| Compound | Symmetry | System | measured | Method | Remark | Result |
|---|---|---|---|---|---|---|
| PdCo | No. 187 | - | PdCo (phase not stated): saturation moment per atom = 1.16 μB | DFT (PBE) | - | net magnetic moment μ 1.07 Bohr magnetons per atom |
| AlScO3 | No. 140 | - | - | MACE-MPA-0 (machine-learned potential) | - | lowest optical phonon frequency at Γ (imaginary shown as negative) -293.9 1/cm |
| MgSnO2 | No. 99 | at 4 GPa | - | PBE+D3(BJ) | - | harmonic mean of the directional hole effective masses 0.681 m_0 |
| Sn3Si3C4Ge2 | No. 156 | - | - | vdW-DF-cx | - | calculated band-gap energy 0.00 eV |
| PtWS2Se2 | No. 12 | at 3 GPa | - | rVV10 | - | mean density of states in a window of roughly ±0.2 eV centred on EF 0.484 states/eV per atom |
| MgCdZnO3 | Cm | +3% biaxial strain in the (001) plane | - | HSE06@PBE | - | calculated direct band gap 2.235 eV |
| PtCoFeMn | No. 38 | - | - | DFT (PBE) | - | net magnetic moment μ 2.20 Bohr magnetons per atom |
| Al2CuTi | No. 123 | - | - | MACE-MPA-0 (machine-learned potential) | - | G_Hill 78.08 GPa; Hill Young's modulus EH 194.5 GPa; Hill-averaged Poisson ratio 0.246; polycrystalline longitudinal sound velocity 7.015 km s⁻¹; transverse wave speed cT in a polycrystalline solid 4.074 km s⁻¹; θD from elastic constants 550.7 K |
| cubic perovskite AlYO3 | - | - | - | GW (G₀W₀@PBE) | - | calculated band-gap energy 4.59 eV |
| hexagonal close-packed Ti | - | - | shear modulus = 45 GPa (298 K, annealed), Young's modulus = 110 GPa (approximate), C11 = 162.4 GPa (hcp, single crystal, 298 K), C12 = 92 GPa (hcp), C13 = 69 GPa (hcp, single crystal, 298 K) | DFT (PBE) | - | mean density of states in a window of roughly ±0.2 eV centred on EF 1.084 states/eV per atom; G_Hill 45.56 GPa; Hill Young's modulus EH 120.4 GPa; second-order elastic constant C11 172.8 GPa; second-order elastic constant C12 85.26 GPa; second-order elastic constant C13 76.12 GPa |
| ZnCdSe2 | No. 115 | +3% biaxial strain in the (001) plane | unstrained ZnCdSe2 (alloy, F-43m): band gap = 2.1 eV (experimental value quoted from Adachi's 2009 compilation) | DFT (r2SCAN) | - | calculated band-gap energy 1.27 eV |
| Sn3S5Se | No. 156 | - | - | LDA (VWN) | - | electron effective mass 0.34 m_0 |
| AuYO2 | No. 194 | +1.5% biaxial strain in the (0001) plane | - | DFT (PBE) | without LO-TO splitting | highest Γ-point phonon frequency 652 1/cm |
| Sn3Ge5 | No. 6 | - | - | DFT (r2SCAN) | - | length of lattice vector a 6.018 Å; lattice parameter b 4.256 Å; unit-cell parameter c 17.05 Å; crystallographic density Dx 5.473 g/cm3; mean NN distance 2.547 Å; conventional unit cell angle β 90.05 deg |
| Hg2SSe | No. 166 | - | - | DFT (PBEsol) | - | mean density of states in a window of roughly ±0.2 eV centred on EF 0.512 states/eV per atom; mean Fermi velocity ⟨vF⟩ 5.138 10⁵ m/s |
| SnGeO2 | No. 129 | +1% uniaxial strain along [110] | - | rev-vdW-DF2 | - | length of lattice vector a 3.749 Å; unit-cell parameter c 9.196 Å; crystallographic density Dx 5.740 g/cm3; mean NN distance 2.170 Å; shortest Sn nearest-neighbour distance 2.223 Å; longest Sn–neighbour distance in the first coordination sphere 2.223 Å |